{"formula": "ordered Hf0.75Zr0.25Se3", "sg": "No. 8", "xc": "r2SCAN+rVV10", "V/N [A^3/atom]": 23.7}
{"formula": "AgAu3Sn2Ti2Te8", "sg": "C2", "xc": "DFT (r2SCAN)", "V/N [A^3/atom]": 32.9}
{"formula": "ScMo2Al4", "sg": "No. 139", "xc": "HISS", "V/N [A^3/atom]": 16.2}
{"formula": "Li2PtBr6", "sg": "No. 162", "xc": "HSE06+D3", "V/N [A^3/atom]": 26.5}
{"formula": "MgHg2S3", "sg": "Cmc21", "xc": "PET-MAD-S 1.6 (machine-learned potential)", "V/N [A^3/atom]": 25.0}
{"formula": "Mg3Zr4", "sg": "No. 139", "xc": "DFT (PBEsol)", "V/N [A^3/atom]": 22.3}
{"formula": "LiCd2GaSe4", "sg": "No. 121", "xc": "PBEsol+U", "V/N [A^3/atom]": 25.6}
{"formula": "tetragonal PbTiO3", "sg": "P4mm", "xc": "TPSS", "V/N [A^3/atom]": 12.5, "measured": "volume = 12.66 Å³/atom (90 K, diffraction)"}
{"formula": "TaSn2PtSe8", "sg": "No. 6", "xc": "rVV10", "V/N [A^3/atom]": 25.7}
{"formula": "Y2BiSbO6", "sg": "No. 146", "xc": "DFT (r2SCAN)", "remark": "doubtful", "V/N [A^3/atom]": 17.4}
{"formula": "La2Y4Sn3O2", "sg": "No. 139", "xc": "MACE-MPA-0 (machine-learned potential)", "V/N [A^3/atom]": 25.9}
{"formula": "MnAl6Si2", "sg": "No. 189", "xc": "DFT (PBEsol)", "V/N [A^3/atom]": 15.1}